Calculated properties

Q: What does r2SCAN give for Sc2O (space group P4_2/mnm)?
A: The atomic volume is 15 A^3/atom.

Task: estimate the r2SCAN+U result for BaLaNiPaO6 (space group Pc).
Answer: atomic volume 15 A^3/atom

Q: What does r2SCAN give for MoSn15Ge8Si8 (space group C2)?
A: The atomic volume is 28 A^3/atom.

Task: estimate the HSEsol result for AgCd2InSe4 (space group I-42m).
Answer: atomic volume 28 A^3/atom

Q: What does r2SCAN give for Pt2PbTe (space group R3m)?
A: The atomic volume is 24 A^3/atom.

Q: What does r2SCAN+rVV10 give for RbLuO2 (space group R-3m)?
A: The atomic volume is 16 A^3/atom.
In experiments on it, the volume is 15.98 Å³/atom (diffraction).

Task: estimate the r2SCAN result for CoPd2As6 (space group Pbca).
Answer: atomic volume 17 A^3/atom

Q: What does r2SCAN give for Be4ZrN4 (space group P2/c)?
A: The atomic volume is 9 A^3/atom.

Q: What does r2SCAN give for HfTaBC (space group Cmcm)?
A: The atomic volume is 12 A^3/atom.

Task: estimate the r2SCAN result for CsRbGa2S4 (space group C2/c).
Answer: atomic volume 28 A^3/atom

Task: estimate the PBEsol result for TiTaC (space group P-1).
Answer: atomic volume 13 A^3/atom

Q: What does PBEsol give for BaLa9Al2N8 (space group P4mm)?
A: The atomic volume is 20 A^3/atom.